First-principles data

manganese niobium phosphide (MnNbP2) in P-3m1, fixed MnVP2 cell by GGA-PBEsol => mean density of states in a window of roughly ±0.2 eV centred on E_F 0.562 states/eV per atom, average Fermi velocity 3.287 10⁵ m/s, spin polarization around the Fermi energy 2.09 %, largest local spin magnetic moment μ_spin 1.283 μ_B
Ba2AsTaO6 in P4/mmm by revPBE => mean density of states in a window of roughly ±0.2 eV centred on E_F 0.051 states/eV per atom
NbOs2Al intermetallic in Fm-3m by GGA-PBE => mean density of states in a window of roughly ±0.2 eV centred on E_F 0.093 states/eV per atom
B2 LaMg in Pm-3m by r2SCAN meta-GGA => mean density of states in a window of roughly ±0.2 eV centred on E_F 1.034 states/eV per atom, average Fermi velocity 3.515 10⁵ m/s
ordered Si0.5Ge0.5 in P6_3/mmc by GGA-PBEsol => mean density of states in a window of roughly ±0.2 eV centred on E_F 0.364 states/eV per atom, shear modulus (VRH average) 27.72 GPa, E_Hill 74.75 GPa, E − E(P3m1) 242.8 meV/atom
ZnAl2GeO6 in P-6m2 by r2SCAN meta-GGA => mean density of states in a window of roughly ±0.2 eV centred on E_F 0.069 states/eV per atom
CdTiH3F3 in Pmmm, +1.2% axial strain in the [010] direction by GGA-PBEsol => mean density of states in a window of roughly ±0.2 eV centred on E_F 0.131 states/eV per atom, spin polarization around the Fermi energy 63.63 %, largest local spin magnetic moment μ_spin 0.323 μ_B, strain energy per atom 1.044 meV/atom, tension-positive uniaxial stress 2.382 GPa
TaNbVN3 in P3m1, +2.4% biaxial strain in the (0001) plane by PW91 (remark: doubtful) => mean density of states in a window of roughly ±0.2 eV centred on E_F 0.151 states/eV per atom
cubic KCrF3, at 6 GPa by DFT-LDA => mean density of states in a window of roughly ±0.2 eV centred on E_F 0.170 states/eV per atom, spin polarization around the Fermi energy 100 %, largest local spin magnetic moment μ_spin 3.708 μ_B; vs measured: KCrF3 (C2/m): ordered moment = 3.34 μB (for Cr, at 10 K, by neutron diffraction, on a polycrystal)
Nb3W2Mo in P3m1, -0.8% uniaxial strain along [11-20] by revPBE => mean density of states in a window of roughly ±0.2 eV centred on E_F 0.644 states/eV per atom
aluminum vanadium germanide (AlVGe2) in R3m, at 20 GPa by DFT-LDA => mean density of states in a window of roughly ±0.2 eV centred on E_F 1.278 states/eV per atom, average Fermi velocity 3.049 10⁵ m/s
Sn3CuO4 in P4mm by rev-vdW-DF2 => mean density of states in a window of roughly ±0.2 eV centred on E_F 0.212 states/eV per atom
niobium tungsten selenide (NbWSe4) in P-6m2, (0001) in-plane biaxial strain of -3.6%, no out-of-plane cell relaxation by PBE+D3(BJ) => mean density of states in a window of roughly ±0.2 eV centred on E_F 0.517 states/eV per atom, strain energy per atom 38.70 meV/atom, ⟨σ_∥⟩ (tension positive) -9.013 GPa
niobium nitride (Nb4N) in Pm-3m by GGA-PBEsol => mean density of states in a window of roughly ±0.2 eV centred on E_F 0.955 states/eV per atom, elastic stiffness c11 261.8 GPa, elastic stiffness c12 212.3 GPa, elastic stiffness c44 -11.48 GPa
NiCu3 intermetallic in C2/m by DFT-LDA => mean density of states in a window of roughly ±0.2 eV centred on E_F 0.511 states/eV per atom, average Fermi velocity 5.113 10⁵ m/s
Ti3Co3GeSi2 in P-62m by SCAN => mean density of states in a window of roughly ±0.2 eV centred on E_F 0.650 states/eV per atom
magnesium vanadium nitride (Mg4VN4) in P-43m, +1.2% biaxial strain parallel to (001) by GGA-PBE => mean density of states in a window of roughly ±0.2 eV centred on E_F 0.324 states/eV per atom, spin polarization around the Fermi energy 99.94 %, largest local spin magnetic moment μ_spin 0.834 μ_B
AgCu2Au intermetallic in P3m1, +1.2% biaxial strain parallel to (10-10) by revPBE => mean density of states in a window of roughly ±0.2 eV centred on E_F 0.303 states/eV per atom, average Fermi velocity 11.07 10⁵ m/s, ⟨σ_∥⟩ (tension positive) 1.627 GPa
CoNiGeSi in Pmn21 by GGA-PBE => mean density of states in a window of roughly ±0.2 eV centred on E_F 0.340 states/eV per atom
HfMoN2 in P-6m2, +2% biaxial strain in the (0001) plane by GGA-PBEsol => mean density of states in a window of roughly ±0.2 eV centred on E_F 0.654 states/eV per atom
fct CoPt, at 4.5 GPa by r2SCAN meta-GGA => mean density of states in a window of roughly ±0.2 eV centred on E_F 0.729 states/eV per atom, average Fermi velocity 4.667 10⁵ m/s, spin polarization around the Fermi energy -59.02 %, largest local spin magnetic moment μ_spin 2.132 μ_B; vs measured: CoPt (P4/mmm): ordered moment = 1.7 μB (for Co, on a powder)
HfTa2O6 in P-3m1, on the lattice of HfZr2O6 by GGA-PBE => mean density of states in a window of roughly ±0.2 eV centred on E_F 0.424 states/eV per atom
MnFeCoNi5 intermetallic in P4/mmm, fixed MnFePtNi5 cell by r2SCAN meta-GGA (remark: doubtful) => mean density of states in a window of roughly ±0.2 eV centred on E_F 0.632 states/eV per atom, spin polarization around the Fermi energy -54.68 %
lead mercury tin telluride (Pb2HgSn2Te5) in P4mm, +2% biaxial strain parallel to (001) by r2SCAN meta-GGA (remark: doubtful: the k-mesh, or the interpolation on it, may be too coarse) => mean density of states in a window of roughly ±0.2 eV centred on E_F 0.315 states/eV per atom, strain energy per atom 8.242 meV/atom, ⟨σ_∥⟩ (tension positive) 1.988 GPa
Cu6InBi intermetallic in Pmm2 by AM05 => mean density of states in a window of roughly ±0.2 eV centred on E_F 0.273 states/eV per atom
Ag3As in P63/mmc by GGA-PBEsol => mean density of states in a window of roughly ±0.2 eV centred on E_F 0.227 states/eV per atom
CuSnO2 in P4mm, +3% biaxial strain in the (001) plane, other dimensions held by DFT-LDA (remark: doubtful) => mean density of states in a window of roughly ±0.2 eV centred on E_F 0.484 states/eV per atom, average Fermi velocity 3.002 10⁵ m/s
hafnium titanium tantalum nitride (Hf2Ti2TaN5) in Imm2 by vdW-DF => mean density of states in a window of roughly ±0.2 eV centred on E_F 0.422 states/eV per atom
hafnium niobium nitride (Hf2NbN3) in Immm by vdW-DF-cx => mean density of states in a window of roughly ±0.2 eV centred on E_F 0.308 states/eV per atom
Mo2GaC MAX phase in P6_3/mmc by GGA-PBEsol => mean density of states in a window of roughly ±0.2 eV centred on E_F 0.565 states/eV per atom
O'3-NaNiO2 in C2/m, -2.4% biaxial strain in the (001) plane by DFT-LDA => mean density of states in a window of roughly ±0.2 eV centred on E_F 0.316 states/eV per atom, average Fermi velocity 1.421 10⁵ m/s, spin polarization around the Fermi energy 78.99 %, largest local spin magnetic moment μ_spin 0.694 μ_B; vs measured: unstrained NaNiO2 (monoclinic Jahn-Teller distorted layered structure, C2/m): ordered moment = 1 μB (powder, for Ni, neutron diffraction)
SiSI2 in C2/m by rVV10 => mean density of states in a window of roughly ±0.2 eV centred on E_F 0.460 states/eV per atom